Computed values

According to r2SCAN, TmIn₃ (space group Pm3̄m) has a volume of 24 Å³ per atom. Measurements on it find a volume of 22.10 Å³/atom (diffraction).